Calculated properties

vdW-DF2 run on CoGa3 (P42/mnm) finished: spin moment at the Co site = 0.00 Bohr magnetons
HSE06+D3 run on Bi2Hg3S2Cl8 (C2/m) finished: lattice parameter along the a axis = 12.942 Å, unit-cell parameter b = 7.380 Å, cell parameter along the c axis = 9.209 Å, angle β between lattice vectors a and c = 117.25 deg [lab value: a = 12.938, b = 7.383, c = 9.261 Å (on the paper's own axes)]
AM05 run on B2 HfCo finished: spin moment at the Hf site = 0.00 Bohr magnetons, spin moment at the Co site = 0.00 Bohr magnetons
LAK run on dioptase (CuSiO3·H2O) finished: atomic volume = 10.1 Å^3/atom [lab value: volume 9.34 Å³/atom (diffraction)]
r²SCAN0 run on α-CaH2 finished: enthalpy of formation = -0.70 eV per atom [lab value: formation enthalpy -189 kJ/mol, or -0.653 eV/atom (298.15 K)]
r²SCAN run on B33 ZrNi finished: enthalpy of formation = -0.46 eV per atom [lab value: formation enthalpy -101 kJ/mol (298 K, direct synthesis calorimetry)]
BEEF-vdW run on K3GdF6 (P2_1/c) finished: net magnetic moment μ = 0.70 μ_B/atom
r²SCAN+rVV10 run on V6O13 (C2/m) finished: enthalpy of formation = -2.63 eV per atom [lab value: formation enthalpy -1062 kcal/mol (298 K)]
HSE06, corrected for spin-orbit coupling run on CsBiGeS4 (P21/c) finished: calculated direct band gap = 2.58 eV
B3LYP run on Sr(OH)2 (Pnma) finished: calculated direct band gap = 6.12 eV
LAK run on alpha-SnS (Pnma) finished: enthalpy of formation = -0.50 eV per atom [lab value: formation enthalpy -100 kJ/mol (298 K)]
BLYP run on FeSO4 (Pnma) finished: lattice parameter along the a axis = 8.860 Å, unit-cell parameter b = 7.026 Å, cell parameter along the c axis = 4.939 Å [lab value: a = 8.704, b = 6.801, c = 4.787 Å (293 K, diffraction, on the paper's own axes)]
optB88-vdW run on CoF2 (P4_2/mnm) finished: calculated band gap = 0.52 eV
r²SCAN0 run on perovskite SmCrO3 finished: enthalpy of formation = -3.32 eV per atom
AM05 run on β-PbF2 finished: lattice parameter along the a axis = 5.932 Å [lab value: a = 5.94 Å (β, fluorite)]
GGA-PBEsol run on hcp Tb (P6_3/mmc) finished: atomic volume = 30.5 Å^3/atom [lab value: volume 32.13 Å³/atom (diffraction)]
AM05 run on Heusler Co2TiSn (Fm-3m) finished: spin moment at the Co site = 1.00 Bohr magnetons, spin moment at the Ti site = 0.01 Bohr magnetons [lab value: ordered moment 1.03 μB (for Co, Moment per Co)]
DFT-LDA run on La5Si3 (I4/mcm) finished: lattice parameter along the a axis = 7.869 Å, cell parameter along the c axis = 13.379 Å [lab value: a = 7.953, c = 14.04 Å (Cr5B3 type)]
rev-vdW-DF2 run on CsNO3-II finished: atomic volume = 17.4 Å^3/atom [lab value: volume 17.70 Å³/atom (diffraction)]
MS2 run on Cr2(SO4)3 (R-3) finished: calculated band gap = 3.27 eV
DFT-LDA run on rocksalt PbTe finished: atomic volume = 32.5 Å^3/atom [lab value: volume 33.73 Å³/atom (diffraction)]
RPBE run on rhombohedral BiFeO3 finished: spin moment at the Fe site = 3.55 Bohr magnetons [lab value: ordered moment 4.11 μB (rhombohedrally distorted perovskite, single crystal, for Fe)]
HSE run on CsCl-type ZrCo finished: enthalpy of formation = -0.45 eV per atom [lab value: formation enthalpy -71.6 kJ/mol (298 K, direct synthesis calorimetry)]
PET-OMATPES (a learned potential that was trained on r²SCAN), at its own relaxed structure and not DFT's run on Cr5B3 (I4/mcm) finished: atomic volume = 9.0 Å^3/atom [lab value: volume 9.91 Å³/atom (diffraction)]
RPBE run on rocksalt NbC (Fm-3m) (remark: the same as its TO mode, since it is a metal in this method) finished: wavenumber of the LO mode at the zone centre = 505 cm-1
revPBE run on IrO2 (P4_2/mnm) finished: lattice parameter along the a axis = 4.556 Å, cell parameter along the c axis = 3.189 Å [lab value: a = 4.499, c = 3.155 Å (rutile)]
r²SCAN+rVV10 with independent particles and HSE06's gap, where absorption reaches 1 per μm run on AgGaTe2 (I-42d), using the r2SCAN-rVV10 relaxed structure finished: calculated Eg (optical) = 1.40 eV [lab value: band gap 1.32 eV (chalcopyrite, 300 K)]
RPBE run on Rh2VSn (I4/mmm) finished: atomic volume = 15.8 Å^3/atom [lab value: volume 15.04 Å³/atom (diffraction)]
r²SCAN0 run on FeOCl (Pmmn) finished: lattice parameter along the a axis = 3.297 Å, unit-cell parameter b = 3.765 Å, cell parameter along the c axis = 8.192 Å [lab value: a = 3.302, b = 3.78, c = 7.917 Å (diffraction, on the paper's own axes)]
r²SCAN+D3 run on Sr2Bi2O5 (Pnma) finished: lattice parameter along the a axis = 14.232 Å, unit-cell parameter b = 6.167 Å, cell parameter along the c axis = 7.627 Å [lab value: a = 14.307 Å (powder XRD, on the paper's own axes)]
r²SCAN+rVV10 run on pyrite-type RuO2 finished: bulk modulus K = 272 GPa [lab value: bulk modulus 399 GPa (cubic Pa-3)]
PBE+D3 run on delafossite CuInO2 (R-3m) finished: enthalpy of formation = -1.11 eV per atom